Simulation summary

optB88-vdW gives 3R-TaS2 (space group R3m) a density of states within about 0.2 eV of the Fermi level of 0.800 states/eV per atom and a mean Fermi velocity of 2.529 10⁵ m/s.
PET-OMat-S (machine-learned potential) predicts that CaHfSb (space group P4/nmm) (remark: without LO-TO splitting) has a highest zone-center phonon of 189 cm-1.
r2SCAN+rVV10 gives VSn₂Se₄Te₂ (space group C2/m, #12) (remark: not the ground state) a magnetic moment of 0.2 μB/atom.
PBEsol gives chalcopyrite CdSiSb₂ (remark: doubtful: the gap is so narrow that the bands may be inverted) an electron effective mass of 0.02 m_e.
r2SCAN gives Ti₆Al₃C₂N (space group Cm, #8) (+2.4% biaxial strain in the (010) plane) a volume of 14 Å³/atom.
r2SCAN gives Rb₂CaF₄ (space group I4/mmm, #139) a static dielectric constant of 12.
HSE06 gives MgZn₂As₂ (space group P3̄m1, #164) (remark: without LO-TO splitting) a highest zone-center phonon of 240 cm-1.
r2SCAN predicts that PbCdSn₂S₄ (space group P2/m, #10) has a volume of 24 Å³/atom.
HISS predicts that La₂W₄PbSiGe₂C₂ (space group I4mm, #107) has a volume of 17 Å³/atom.
LDA gives Na₂Ni₃ (space group C2/m, #12) a magnetic moment of 0.2 μB/atom.
r2SCAN gives Ag₂AlIn (space group R3m, #160) a resistivity times mean free path, ρλ (in the basal plane) of 9.914 10⁻¹⁶ Ω m² and a resistivity times mean free path, ρλ (along c) of 12.05 10⁻¹⁶ Ω m².
PBEsol gives RbBTiO4 (space group F-43m) a lowest optical phonon at the zone centre (negative if imaginary) of 59.51 cm⁻¹, a mean electronic relative permittivity of 3.259, a long-wavelength refractive index (mean over directions) of 1.805 and a birefringence (extraordinary less ordinary index) of 0.000.
LDA gives ScBS₃ (space group R3̄c, #167) a theoretical smallest direct gap of 1.728 eV.
EAM (force field) gives Ag3Pt5 (space group Amm2) (on the lattice of Ag3Au5) (remark: without LO-TO splitting) a highest zone-center phonon of 165 cm-1.
PBEsol gives LaCuSb (space group P6̄m2, #187) a Drude plasma energy (along c) of 2.956 eV, a resistivity times mean free path, ρλ (mean over directions) of 17.05 10⁻¹⁶ Ω m², a resistivity times mean free path, ρλ (in the basal plane) of 17.20 10⁻¹⁶ Ω m², a resistivity times mean free path, ρλ (along c) of 16.75 10⁻¹⁶ Ω m², a Poisson's ratio (Hill average) of 0.237 and a longitudinal speed of sound in a polycrystal of 4.491 km/s.
r2SCAN+D3(BJ)-ATM gives CSbO3 (space group R-3m) a formation energy of -1.2 eV/atom.
PET-OMat-S (machine-learned potential) gives Y₃Au₂In (space group P4/mmm, #123) a volume of 25 Å³/atom.
HSE06 predicts that Ti₆AgGa (space group P6̄m2, #187) (remark: doubtful: the average over energy may be far from the value at the Fermi level itself, and can even change the other way) has a density of states within about 0.2 eV of the Fermi level of 1.055 states/eV per atom.
PBEsol gives CuGaC₄N₄ (space group P4̄3m, #215) a volume of 19 Å³/atom.
r2SCAN gives Ta2CoAl3 (space group R-3m) a lowest optical phonon at the zone centre (negative if imaginary) of 113.4 cm⁻¹.
B3LYP predicts that Ba₂OsBiO₆ (space group R3̄, #148) (remark: not the ground state) has a theoretical band gap of 2.4 eV.
PBEsol predicts that chalcopyrite LiInS2 (space group I-42d) (remark: without LO-TO splitting) has a highest zone-center phonon of 379 cm-1. Experimentally, LiInS2 (Pna21) has a highest zone-centre phonon of 400.4 cm⁻¹ (single crystal, polarized infrared reflectivity fit).
PET-OMAD-S+D3(BJ) (machine-learned potential) predicts that Cd₃Zn₂STe₄ (space group R3m, #160) has a lowest optical phonon at the zone centre (negative if imaginary) of 20.41 cm⁻¹, a mean lattice thermal conductivity at 300 K of 2.340 W/(m K), a lattice thermal conductivity across the c axis at 300 K of 2.729 W/(m K), a lattice thermal conductivity along the c axis at 300 K of 1.560 W/(m K) and a mean lattice thermal conductivity at 300 K with a single isotope of each element of 2.374 W/(m K).
DSH+SOC gives In2Al3N5 (space group R3m) (at 20 GPa) a theoretical band gap of 2.8 eV.
MS2 gives LiTiRhGe (space group F4̄3m, #216) a formation energy of -0.7 eV/atom.
r2SCAN+D3(BJ) predicts that CsSrH₂F (space group P4/mmm, #123) has a lowest optical phonon at the zone centre (negative if imaginary) of 48.21 cm⁻¹, a mean electronic relative permittivity of 2.763, a long-wavelength refractive index (mean over directions) of 1.662 and a birefringence (extraordinary less ordinary index) of -0.010.
r2SCAN gives MoWN (space group Pmmn, #59) a theoretical band gap of 0.0 eV.
r2SCAN+rVV10 predicts that Mg₄Mn₄Si₃Ge (space group I4mm, #107) (+1% uniaxial strain along [110]) (remark: not the ground state; doubtful: the cells may be in different spin or electronic states, so their differences needn't come from the stated change) has a magnetic moment of 0.9 μB/atom.
PBEsol predicts that BaSr₃AsSbBr₂ (space group Pm, #6) has a transverse speed of sound in a polycrystal of 1.779 km/s and an elastic Debye temperature of 180.2 K.
rVV10 predicts that ScGaTe₃ (space group Cmc2₁, #36) (remark: without LO-TO splitting) has a highest zone-center phonon of 230 cm-1.
r2SCAN gives CaLaBiTe (space group R3m, #160) a hole mass (harmonic mean over directions) of 0.419 m_e.
PBEsol predicts that hcp Ag (space group P63/mmc) (+6.75% shear strain between [0001] and [11-20]) (remark: without LO-TO splitting) has a highest zone-center phonon of 178 cm-1.